DFT results

Compound  Symmetry  Case  Theory  Remark  Result  measured
ordered Mg0.75Zn0.25O  #221  -  r2SCAN meta-GGA  -  calculated E_g^dir 4.303 eV  -
AlGa2PAs2  #6  -  DFT (PBEsol)  -  shortest Al nearest-neighbour distance 2.400 Å; first-shell Al bond distance (max.) 2.457 Å  -
TiNbRu2  P4/mmm  -  r2SCAN meta-GGA  -  E_f -0.53 eV/atom  -
matlockite-type bismuthyl iodide  -  -  DFT-LDA  -  cell volume per atom 23.3 Å3/atom  volume = 24.34 Å³/atom (295 K, diffraction)
ordered Ta0.5Nb0.5C  #166  -  DFT (PBEsol)  -  cell volume per atom 11.0 Å3/atom  -
InB4As5  #160  -  rev-vdW-DF2  -  D(E) averaged from about 0.2 eV below to about 0.2 eV above E_F 0.207 states/eV per atom  -
vanadium mononitride  #225  -  DFT-LDA  -  B_0 368 GPa  VN (Fm-3m): bulk modulus = 267.7 GPa (film, from elastic constants measured by line-focus acoustic microscopy)
MoCaSr2O6  #225  -  r2SCAN meta-GGA  -  cell volume per atom 14.1 Å3/atom  MoCaSr2O6 (P21/c): volume = 13.79 Å³/atom (diffraction)
SnBiSbTe4  R3m  -  r2SCAN+rVV10  -  cell volume per atom 32.4 Å3/atom  -
Ba2ZrTiO6  Fm-3m  -  DFT (PBE)  -  total energy with respect to the P4/mmm structure -14.48 meV atom⁻¹  -
RuNi2WSi4  #6  at 6 GPa  DFT (PBEsol)  -  a-axis length 5.603 Å; b-axis lattice constant 2.863 Å; c lattice constant 6.312 Å; density 8.440 g/cm3; ⟨d_NN⟩ 2.351 Å; average W-site bond length (6 nearest neighbors) 2.497 Å  -
CrMn3Zn4  P4/mmm  -  DFT (PBE)  not the ground state  maximum local spin moment 2.901 μ_B  -
zinc tin nitride  #46  -  DFT (PBEsol)  doubtful: it includes the strain energy of another functional's geometry  E_f 0.06 eV/atom  -
SrHf3O6  P4/mmm  -  DFT (PBEsol)  -  E_f -2.75 eV/atom  -
MgZnO2  Cm  +1.2% uniaxial strain along [010]  HSE06@PBE  -  calculated VBM–CBM gap 3.65 eV  MgZnO2 (alloy, P63mc): band gap = 4.5 eV (film)
Sc2SeTe2  -  2D slab  DFT-LDA  doubtful  IP 5.44 eV  -
CuCo2S4  Fd-3m  -  SevenNet-0 (machine-learned potential)  -  cell volume per atom 15.2 Å3/atom  volume = 15.14 Å³/atom (diffraction)
HgPbS2  #166  -  DFT-LDA  doubtful: the gap is so narrow that the bands may be crossed or inverted  calculated E_g^dir 0.835 eV  -
w-BN  P63mc  +1.6% biaxial strain in the (10-10) plane  HSE06@PBE  -  calculated E_g^dir 9.779 eV  BN (hexagonal (h-BN), P63/mmc): smallest direct gap = 6.4 eV (film, 300 K, photocurrent spectroscopy)
ordered W0.75Mo0.25O3  #38  -  DFT (PBE)  -  calculated VBM–CBM gap 0.42 eV  -
InBPAs  R3m  -  PET-MAD-S 1.6 (machine-learned potential)  -  elastic tensor component C11 168.2 GPa; elastic tensor component C12 67.45 GPa; elastic tensor component C13 9.73 GPa; elastic tensor component C33 72.42 GPa; elastic tensor component C44 -3.40 GPa  -
β-tin(IV) nitride  -  +3% biaxial strain in the (0001) plane  DFT (PBE)  -  strain-induced change in total energy 19.08 meV atom⁻¹; direction-averaged in-plane stress σ_ip (positive for tension) 6.071 GPa  -
chalcopyrite AgGaS2  I-42d  -  WC  doubtful: it includes the strain energy of another functional's geometry  E_f -0.51 eV/atom  formation enthalpy = -302.8 kJ/mol, or -0.7846 eV/atom (298 K, EMF)
face-centered cubic ruthenium metal  -  -  GFN1-xTB (tight binding)  -  Hill-averaged shear modulus G_H 149.2 GPa; Young's modulus E in the Hill approximation 363.2 GPa; elastic tensor component C11 343.0 GPa; elastic tensor component C12 149.2 GPa; elastic tensor component C44 199.4 GPa; Hill-averaged Poisson ratio 0.217  Ru (P63/mmc): shear modulus = 172 GPa; Ru (hcp, P63/mmc): Young's modulus = 431.49 GPa, Poisson's ratio = 0.25 (298 K, annealed)
ZrTi2O6  #71  -  SevenNet-l3i5+D3(BJ) (machine-learned potential)  -  E_f -2.99 eV/atom  -
Ag7AuIn4  P-6m2  at 8 GPa  DFT-LDA  -  D(E) averaged from about 0.4 eV below to about 0.4 eV above E_F 0.222 states/eV per atom  -
Sn7Ge3Si2  P3m1  -0.8% uniaxial strain along [1-100]  PET-MAD-S 1.6+D3(BJ) (machine-learned potential)  -  cell volume per atom 29.1 Å3/atom  -
Cu2H  #12  -  vdW-DF-cx  -  D(E) averaged from about 0.2 eV below to about 0.2 eV above E_F 0.160 states/eV per atom; average band velocity magnitude at E_F 9.458 10⁵ m/s  -
WBa2O5  #62  on the lattice of Sr2WO5  DFT (PBE)  -  ⟨d_NN⟩ 2.077 Å; average Ba-site bond length (10 nearest neighbors) 2.782 Å  -
CuPt-ordered InP0.5As0.5  #160  +1.5% biaxial strain in the (0001) plane  DFT (PBE)  -  cell volume per atom 28.4 Å3/atom  -
tungsten disulphide  #194  +2.4% biaxial strain in the (0001) plane, other dimensions held  HSE06 hybrid DFT  -  calculated VBM–CBM gap 1.28 eV  unstrained WS2 (2H, P63/mmc): band gap = 1.35 eV (bulk)
wurtzite cadmium(II) sulfide  -  -  PET-OMAD-S (machine-learned potential)  -  B_0 60 GPa  bulk modulus = 64.3 GPa